AsNa [P2_12_12_1, No. 19]
functional: HSE06
computed energy gap: 1.18 eV

SeTeW [P-6m2, No. 187], (0001) biaxial strain, ε = +1%
functional: GLLB-SC
computed energy gap: 0.78 eV

CaGeH2O4 [I-42d, No. 122]
functional: mBJ
computed energy gap: 6.64 eV

Ga3AlIn2N6 [P31m], +1.5% uniaxial strain along [1-100]
functional: HSE06@PBE
computed energy gap: 2.32 eV

In2GaAlN4 [P21], +4.5% shear strain between [100] and [010]
functional: r2SCAN
computed energy gap: 1.16 eV

CdSSeZn [P3m1, No. 156]
functional: r²SCAN+D3(BJ)
computed energy gap: 1.76 eV
expt.: Cd0.5Zn0.5S0.5Se0.5 (wurtzite, P63mc): band gap 2.45 eV (film, 300 K, optical transmission)

Ga3InS2Se2 [P3m1, No. 156]
functional: PBE+D4
computed energy gap: 0.93 eV

Ag2PSe [R-3m, No. 166]
functional: r2SCAN
computed energy gap: 0.00 eV

Al2Se3 [P-3m1, No. 164], ε_[1-100] = +2.4%, uniaxial
functional: HSE06@PBE
computed energy gap: 0.84 eV
expt.: unstrained Al2Se3 (defect wurtzite, P63mc): band gap 3.1 eV (300 K)

NO4Sc [I4_1/amd, No. 141]
functional: PBEsol
computed energy gap: 3.34 eV

Br3Ge2I3Tl2 [Cm, No. 8]
functional: GW (G0W0@PBEsol)
computed energy gap: 0.86 eV

C4Hf5Ta [P3m1, No. 156]
functional: RPBE
computed energy gap: 0.00 eV